Calculated properties

[PBE] CoFeSi4 in R-3m, (11-20) face, film 7.6 angstroms in thickness (remark: doubtful): average DOS within approximately ±0.2 eV of the Fermi level = 0.671 states/eV per atom
[rev-vdW-DF2] ReNbSi in P31m, neutral V_{Re}, relative to the pure elements, supercell of 27 atoms (remark: doubtful: it includes the strain energy of another functional's geometry): ΔEf = 0.48 eV
[LDA] rhombohedral molybdenum disulfide, nanosheet, 1L nanosheet: computed direct band gap = 1.820 eV
[PBEsol] GaNi3 in Pm-3m, (111) face, film 8.1 angstroms in thickness (remark: doubtful): net magnetization = 0.19 Bohr magnetons per atom
[HSE06@PBE] Al2GaAs3 in Imm2, (010) face, film 18.1 angstroms in thickness: computed VBM–CBM gap = 1.56 eV
[PBEsol] titanium disulfide in I41/amd, neutral S_{i}, supercell of 24 atoms: max. displacement of host atoms = 1.089 Å
[PBEsol] zirconium titanate in Pmma, (100) face, film 3.9 angstroms in thickness: average nearest-neighbor distance = 1.891 Å, height difference between the highest and lowest nuclei in the film = 2.454 Å, closest atom–atom distance = 1.753 Å
[PBEsol] cubic zirconium oxysulfide, (001) face, film 5.7 angstroms in thickness: average nearest-neighbor distance = 2.111 Å, height difference between the highest and lowest nuclei in the film = 4.303 Å, closest atom–atom distance = 1.902 Å
[PBEsol] NbTiGe2 in Cmmm, Ta_{Ti}, x_Ta = 12.5%: average DOS within approximately ±0.4 eV of the Fermi level = 0.559 states/eV per atom
[PET-OMat-S (machine-learned potential)] Ta3SiGe4 in P-43m: mean atomic volume = 24.6 A^3/atom
[PBEsol] MnLiAs in P4/nmm (remark: not the ground state): net magnetization = 0.52 Bohr magnetons per atom
[r2SCAN] HfPdSi in Pnma, (001) surface, 3.8 Å film: average nearest-neighbor distance = 2.465 Å, height difference between the highest and lowest nuclei in the film = 2.164 Å, closest atom–atom distance = 2.358 Å
[revTPSS] HfSi4C5 in I-4, neutral V_{C} (next to 4 Si), supercell of 40 atoms: computed largest spacing between adjacent energy levels near the Fermi level = 0.902 eV, computed E_LUMO − E_HOMO = 0.000 eV
[HSE06] HgSe, (110) film, about 9 Å thick, with Te for the outermost Se: electron affinity = 4.05 eV
[SevenNet-0 (machine-learned potential)] Be3CdS3Se in P3m1, Sb_{S} (site 1 of 3), 1-in-12 replacement: substitution energy = 2.26 eV
[PBE] Co2VTiSi2 in Pmn21, neutral Ti_{V}, supercell of 24 atoms: mean outward NN displacement Δr around the defect = 0.015 Å, max. displacement of host atoms = 0.050 Å
[PW91] TaNbN2 in Amm2, (100) surface, 4.4 Å film: work function = 4.16 eV
[PBEsol] ZnSn3O4, sheet (remark: doubtful): electron affinity = 2.81 eV
[PET-OMAD-S (machine-learned potential)] Ti5Ge3 in P63/mcm, neutral H interstitial, 32-atom cell, Ti-rich: ΔEf = -0.81 eV
[PET-MAD-S 1.6 (machine-learned potential)] TiNb2AlC2 in P3m1, neutral Nb vacancy (site 1 of 4), 48-atom cell, from the pure elements: ΔEf = 3.81 eV
[r2SCAN] alumina in R3m, (11-20) face, film 9.1 angstroms in thickness: surface energy = 1.73 J/m2 [measured: Al2O3 (phase not stated): mean surface energy = 0.905 J/m² (polycrystal)]
[rigid-ion Morse (force field)] Zn3MgO4 in Amm2: mean atomic volume = 12.3 A^3/atom
[r2SCAN] Sb4SSe2Te3, Br_{Se} (6-fold site) in a sheet, 1-in-4 replacement (remark: doubtful): computed largest spacing between adjacent energy levels near the Fermi level = 0.484 eV
[vdW-DF-C09] BeLiAs in P4/nmm (remark: doubtful: the cell isn't fully relaxed): enthalpy of formation = -0.50 eV/atom
[PBEsol] Si2CGe in Cm, neutral V_{Ge} (site 2 of 3), supercell of 24 atoms: mean outward NN displacement Δr around the defect = -0.220 Å, max. displacement of host atoms = 0.492 Å
[HSE06@PBE] Ga4PAs3 in P3m1: computed largest spacing between adjacent energy levels near the Fermi level = 1.176 eV, computed E_LUMO − E_HOMO = 1.176 eV [measured: Ga4PAs3 (alloy, F-43m): band gap = 1.72 eV (film, photoluminescence)]
[SCAN] AlInAsSb in R3m, (11-20) face, film 6.6 angstroms in thickness (remark: doubtful: it includes the strain energy of another functional's geometry): surface energy = 0.64 J/m2
[HSE06] SnHfS2Se2 in P3m1, In_{Sn}, 1-in-4 replacement (remark: doubtful): computed largest spacing between adjacent energy levels near the Fermi level = 0.986 eV, total spin moment per cell = 0.000 μ_B, highest spin magnetic moment among all atomic sites = 0.000 μ_B
[PBEsol] Sc2YAlN4 in Pmmm: mean atomic volume = 11.3 A^3/atom
[PET-MAD-S 1.6 (machine-learned potential)] CuKS2 in Cmcm, (100) face, film 5.4 angstroms in thickness: surface energy = 0.23 J/m2
[PBE] IrTiO4 in P21/c, (010) face, film 9.7 angstroms in thickness: work function = 6.20 eV
[PBEsol+D3(BJ)] ilmenite-type LiAsO3 in R-3, neutral Li vacancy, 40-atom cell: total spin moment per cell = 1 μ_B, highest spin magnetic moment among all atomic sites = 0.055 μ_B